Calculated properties

MgZn₃Hg₂Te₆ in C2, no. 5, -0.8% biaxial strain in the (001) plane
functional: revM11
calculated band gap: 5.56 eV

CuMg₃O₄ in R3̄m, no. 166
functional: hybrid DFT (HSE06)
largest spin moment on one atom: 0.642 μB

TaW₂Mo₅ in P4₂/mmc, no. 131
functional: hybrid DFT (HSE06)
remark: doubtful: it includes the strain energy of another functional's geometry
energy relative to the I4/mmm order: -0.096 meV/atom

K5CoSeO2 in P4/mmm
functional: DFT (r2SCAN)
shear modulus (Hill average): 13.26 GPa
Young's modulus (Hill average): 34.16 GPa
elastic constant C11: 50.33 GPa
elastic constant C12: 8.31 GPa
elastic constant C13: 15.77 GPa
elastic constant C33: 65.36 GPa

CrB₂ (chromium diboride) in Cmmm, no. 65, spins up-up-down-down
functional: DFT (PBEsol)
largest spin moment on one atom: 1.143 μB
energy relative to the parallel start: -29.60 meV per Cr atom
density of states within about 0.4 eV of the Fermi level: 0.596 states/eV per atom
measured: CrB2 (hexagonal C32 (AlB2-type), P6/mmm): ordered moment = 0.5 μB (single crystal, for Cr, neutron scattering)

Ca₂Ga₂O₅ in Ima2, no. 46, +2% biaxial strain in the (001) plane, other dimensions held
functional: hybrid DFT (HSE06)
calculated band gap: 3.58 eV

HfSiGe2O8 in P-1, P-1 order with 50% unlike pairs
functional: hybrid DFT (HSE06)
energy relative to the C2/m order with 67% unlike pairs: 18.82 meV/atom

InAlPAs in I4₁md, no. 109
functional: PBEsol+D3
calculated band gap: 0.00 eV

AlGeTe₃ in P3̄1m, no. 162
functional: rMS-RPBEl
calculated band gap: 1.22 eV

In₆AlSb₇ in R3m, no. 160, +2% uniaxial strain along [0001]
functional: DFT (PBEsol)
volume: 34.2 Å³/atom

CaSeF in C2/m, no. 12
functional: hybrid DFT (HSE06)
volume: 21.9 Å³/atom

C2N2Te3 in Pnma, +2.4% biaxial strain in the (100) plane
functional: r²SCAN+D3(BJ)
mean electron mass: 0.63 m_e

SnS₂ (tin disulfide) in Fd3̄m, no. 227, at 3 GPa
functional: DFT (r2SCAN)
hole mass (harmonic mean over directions): 0.763 m_e

La₂Si₂O₇ (lanthanum disilicate) in Fd3̄m, no. 227
functional: optPBE-vdW
mean electron mass: 0.36 m_e

CV₂ in Pbcn, no. 60, at 5 GPa
functional: DFT-LDA
density of states within about 0.4 eV of the Fermi level: 0.675 states/eV per atom

CsRb₂Au₃Sb₂ in R3̄m, no. 166
functional: WC
elastic Debye temperature: 118.0 K

Cr₂NiSn₃ in Cmmm, no. 65
functional: hybrid DFT (HSE06)
remark: doubtful
spin polarisation near the Fermi level: 3.36 %

BaCoNi₃O₈ in R3̄m, no. 166
functional: rev-vdW-DF2
remark: doubtful: it includes the strain energy of another functional's geometry
energy of formation: -1.39 eV/atom

C6H4INO2 in P-1, at 1.5 GPa
functional: r²SCAN+D3(BJ)-ATM
calculated smallest direct gap: 2.592 eV

SrGeSb₂O₈ in C2/m, no. 12
functional: SOGGA11
remark: doubtful
hole mass (harmonic mean over directions): 2.701 m_e

hexagonal diplatinum silicide, +3% shear strain between [1-100] and [11-20]
functional: MACE-MPA-0 (machine-learned potential)
energy relative to the unstrained cell: -0.008 meV/atom
shear stress: 0.064 GPa

Rh₅GaP in P4/mmm, no. 123
functional: HSEsol
volume: 13.4 Å³/atom

RbK4CuAs2 in R-3m
functional: hybrid DFT (HSE06)
calculated band gap: 1.34 eV

ordered Sc₀.₅Ga₀.₅N in R3̄m, no. 166
functional: r²SCAN-L
volume: 10.4 Å³/atom